With DFT-HSE06, we obtain for Co₂Ag₂Ir₃ (Cm, no. 8) (+0.8% equibiaxial strain in (001)) (remark: doubtful: it relaxed to a cell whose proportions differ from the given one's by over 8%) a magnetic moment of 0.88 μB per atom.

With DFT-r2SCAN, we obtain for Co₂NiIn₃ (I4/mmm, no. 139) (I4/mmm configuration, 67% heteroatomic pairs) a N(E) within ~0.4 eV of EF of 0.432 states/eV per atom, a spin polarization ratio near the Fermi energy of -23.60 % and a maximum site-projected spin moment of 1.233 Bohr magnetons.

Calculations on Ti₂MnPt₂CoAl₂ (C222, no. 21) (ordered, space group C222) with DFT-r2SCAN (remark: doubtful) yield a ΔE relative to the P4̄m2 configuration of -0.951 meV per atom.

With HSE03, we obtain for Fe2AgAl3 (P4/mmm) a N(E) within ~0.2 eV of EF of 0.310 states/eV per atom, a spin polarization ratio near the Fermi energy of -45.66 % and a maximum site-projected spin moment of 0.598 Bohr magnetons.

With BLYP, we obtain for WCu (Pmma, no. 51) a heat of formation of 0.33 eV/atom.

Calculations on C₂₈H₁₈N₂O₂ (P2₁/c, no. 14) (under 4.5 GPa pressure) with HSE06+D3(BJ) yield a calculated minimum direct energy gap of 0.656 eV. In experiments on C28H18N2O2 (P21/c), the optical gap is 1.7 eV (film, UV-vis absorption edge).

Calculations on K2TeF2Cl4 (I4/mmm) with SevenNet-l3i5 (machine-learned potential) yield a volume of 27.2 Å3/atom.

Calculations on Ba₃Sr₃Zn₂CdIn₃ (Imm2, no. 44) with r²SCAN+D3(BJ) yield a N(E) within ~0.4 eV of EF of 0.691 states/eV per atom.

With DFT-r2SCAN, we obtain for PtPd₂NiGe₄ (Pm, no. 6) (+1.5% [001] uniaxial strain) a N(E) within ~0.2 eV of EF of 0.297 states/eV per atom, a strain energy of 1.336 meV per atom and a uniaxial tensile stress (negative in compression) of 1.862 GPa.

With DFT-r2SCAN, we obtain for Ba₃Sc₂O₇ (I4/mmm, no. 139) an optical reflectivity at a wavelength of 589 nm of 1.318 %, an index of refraction at 589 nm of 1.134, an imaginary refractive index (589 nm) of 0.207, an index of refraction at 193 nm of 2.459 and an imaginary refractive index (193 nm) of 0.745.

Calculations on MnSe₂ (P3̄m1, no. 164) with LDA+SOC yield a magnetic moment of 0.87 μB per atom. Measurements on MnSe2 (P-3m1) find a saturation moment per atom of 1.3 μB (monolayer, film, approximate, MBE-grown on GaSe-seeded GaAs).

With DFT-r2SCAN, we obtain for half-Heusler TiNiGe (F4̄3m, no. 216) a harmonic mean of the directional hole effective masses of 0.799 m_e.